[G0W0@r²SCAN] Mg2GaSbN4 [Pc], start: r²SCAN: smallest direct quasiparticle gap from G0W0 on top of r2SCAN = 3.29 eV, Eg,dir − Eg (G0W0 on r2SCAN) = 0.00 eV
[G0W0@r²SCAN] potassium niobium selenide (KNbSe2) [P63/mmc], start: r²SCAN: smallest direct quasiparticle gap from G0W0 on top of r2SCAN = 1.36 eV, Eg,dir − Eg (G0W0 on r2SCAN) = 0.25 eV
[G0W0@r²SCAN] La2SeTe4Zr [Pnma], start: r²SCAN: smallest direct quasiparticle gap from G0W0 on top of r2SCAN = 1.40 eV, Eg,dir − Eg (G0W0 on r2SCAN) = 0.00 eV
[G0W0@r²SCAN] AsOYZn [R-3m], start: r²SCAN: smallest direct quasiparticle gap from G0W0 on top of r2SCAN = 1.75 eV, Eg,dir − Eg (G0W0 on r2SCAN) = 0.07 eV [measured: AsOYZn (P4/nmm): band gap 1.9 eV (optical)]
[G0W0@r²SCAN] B10N4O9 [P-6], start: r²SCAN: smallest direct quasiparticle gap from G0W0 on top of r2SCAN = 7.20 eV, Eg,dir − Eg (G0W0 on r2SCAN) = 0.00 eV
[G0W0@r²SCAN] ZnAlPSe [R3m], start: r²SCAN: smallest direct quasiparticle gap from G0W0 on top of r2SCAN = 3.24 eV, Eg,dir − Eg (G0W0 on r2SCAN) = 0.12 eV
[G0W0@r²SCAN] As2InO6 [P63], start: r²SCAN: smallest direct quasiparticle gap from G0W0 on top of r2SCAN = 5.30 eV, Eg,dir − Eg (G0W0 on r2SCAN) = 0.09 eV
[G0W0@r²SCAN] Na5ErMo4O16 [I41/a] (remark: 4f levels left out): smallest direct quasiparticle gap from G0W0 on top of r2SCAN = 6.45 eV, Eg,dir − Eg (G0W0 on r2SCAN) = 0.00 eV
[G0W0@r²SCAN] lithium indium oxide (LiInO2) [R-3m]: smallest direct quasiparticle gap from G0W0 on top of r2SCAN = 4.71 eV, Eg,dir − Eg (G0W0 on r2SCAN) = 0.13 eV
[G0W0@r²SCAN] gamma-Ge3N4 [Fd-3m], start: r²SCAN: smallest direct quasiparticle gap from G0W0 on top of r2SCAN = 3.72 eV, Eg,dir − Eg (G0W0 on r2SCAN) = 0.07 eV
[G0W0@r²SCAN] Bi2O6Sb [C2/c], start: r²SCAN: smallest direct quasiparticle gap from G0W0 on top of r2SCAN = 3.14 eV, Eg,dir − Eg (G0W0 on r2SCAN) = 0.00 eV
[G0W0@r²SCAN] RuSeTe [P213], start: r²SCAN: smallest direct quasiparticle gap from G0W0 on top of r2SCAN = 0.73 eV, Eg,dir − Eg (G0W0 on r2SCAN) = 0.19 eV